[r²SCAN] C15 ZrCo₂ (Fd-3m, No. 227): net magnetization = 0.7 μB per atom
[HSE06+D3] wolframite-type magnesium wolframate: ω_max(Γ) with LO-TO splitting = 959 cm-1
[HSEsol] tin hexaselenohypodiphosphate (Sn₂P₂Se₆) (P2₁/c, No. 14): calculated lowest direct bandgap = 1.82 eV [observed: band gap 1.73 eV (single crystal)]
[revPBE+D3] alpha-caesium chloride (Pm-3m, No. 221): electronic part of the relative permittivity (εel) = 2.71 [observed: electronic permittivity 2.6 (table mostly at 300 K)]
[RPA] hexagonal Laves phase zirconium dialuminide, at the r²SCAN equilibrium geometry (remark: from hcp Zr): formation energy = -0.6 eV atom⁻¹ [observed: formation enthalpy -168.9 kJ/mol (C14 Laves, MgZn2 type (hP12), 298 K, solution calorimetry in liquid Al)]
[GGA-PBEsol] Ruddlesden-Popper Ba₃Zr₂S₇ (P4₂/mnm, No. 136): volume = 26 Å³ per atom [observed: volume 26.32 Å³/atom (153 K, diffraction)]
[PBE0] NaSc(SeO3)2 (Pnma): calculated band-gap energy = 6.2 eV [observed: optical gap 5.5 eV (298 K, UV-vis diffuse reflectance)]
[vdW-DF3-opt2] Ruddlesden–Popper Sr₃Ti₂O₇ (I4/mmm, No. 139): volume = 13 Å³ per atom [observed: volume 12.92 Å³/atom (diffraction)]
[vdW-DF2] fluorite-type plumbous fluoride: K0 = 65 GPa [observed: bulk modulus 64 GPa (neutron diffraction under pressure)]
[vdW-DF3-opt2] rock-salt TmAs (Fm-3m): formation energy = -1.6 eV atom⁻¹ [observed: formation enthalpy -72.8 kcal/mol, or -1.58 eV/atom (NaCl structure)]
[rev-vdW-DF2] iseite (Mn₂Mo₃O₈): volume = 11 Å³ per atom [observed: volume 11.48 Å³/atom (293 K, diffraction)]
[MACE-MPA-0 (a learned potential that was trained on PBE), at its own relaxed structure and not DFT's] PtPb (P6₃/mmc, No. 194): volume = 23 Å³ per atom [observed: volume 21.49 Å³/atom (diffraction)]
[PBE0] beryllium telluride (BeTe) (F-43m, No. 216): volume = 22 Å³ per atom
[HSEsol] BaFe₂Se₃ (Pnma, No. 62): calculated band-gap energy = 2.0 eV [observed: band gap 0.25 eV (single crystal, 300 K, optical conductivity onset from reflectivity)]
[RPA] Sr(OH)2 (Pnma), on the r2SCAN structure: cohesive energy E_coh = 4.20 eV atom⁻¹
[vdW-DF3-opt2] tetragonal iron hemiboride (I4/mcm, No. 140): lattice parameter a = 5.016 Å, lattice constant c = 4.196 Å [observed: a = 5.109, c = 4.249 Å]
[r2SCAN+D3] Bi₃O₄Cl (C2/c, No. 15): lattice parameter a = 19.257 Å, unit-cell edge length b = 5.656 Å, lattice constant c = 5.689 Å, β = 105.88 deg
[GGA-PBEsol] trieuropium tetrasulfide (Eu₃S₄) (I-43d, No. 220): formation energy = -2.1 eV atom⁻¹
[GGA-PBEsol] 1T-titanium(IV) selenide: volume = 21 Å³ per atom [observed: volume 21.80 Å³/atom (diffraction)]
[r2SCAN, corrected for spin-orbit coupling] CsCdInTe₃ (C2/c, No. 15): formation energy = -0.8 eV atom⁻¹
[RPBE] Cs₂Hg₆S₇ (P4₂nm, No. 102): formation energy = -0.3 eV atom⁻¹
[revPBE] elemental rhodium (Rh) (Fm-3m, No. 225): lattice parameter a = 3.846 Å [observed: a = 3.8 Å (cubic close packed, electrolytically deposited)]
[revPBE] NaCeP₂Se₆ (P2₁/c, No. 14): volume = 28 Å³ per atom [observed: volume 25.52 Å³/atom (293 K, diffraction)]
[r2SCAN+D3] B2 LuIr (Pm-3m): spin contribution to the Ir magnetic moment = 0.00 μ_B
[G₀W₀@PBE] NaBaP₃O₉ (P2₁2₁2₁, No. 19), at the r²SCAN equilibrium geometry: calculated band-gap energy = 8.9 eV
[GGA-PBEsol] alpha-selenious anhydride: formation energy = -0.7 eV atom⁻¹ [observed: formation enthalpy -225.4 kJ/mol (298 K)]
[rev-vdW-DF2] zincblende gallium mononitride: TO phonon frequency at Γ = 527 cm-1 [observed: zone-centre TO phonon 558 cm⁻¹ (zincblende, 300 K, Raman scattering)]
[HSEsol] monoclinic lanthanum dititanate: calculated band-gap energy = 4.5 eV [observed: band gap 3.8 eV (monoclinic perovskite)]
[vdW-DF3-opt2] scheelite-type lithium gadolinium tetrafluoride: net magnetization = 1.2 μB per atom
[revPBE] BGSe (BaGa₄Se₇) (Pc, No. 7): volume = 29 Å³ per atom [observed: volume 26.01 Å³/atom (93 K, diffraction)]
[r2SCAN+D3] Ruddlesden-Popper Sr2TiO4 (I4/mmm) (remark: of the electrons alone, at long wavelengths): refractive index n = 2.13, birefringence Δn = 0.0517
[r2SCANh] Rb₂In₂(Te₄O₁₀)(TeO₃)₂ (P-1, No. 2), at the r²SCAN equilibrium geometry: calculated band-gap energy = 4.2 eV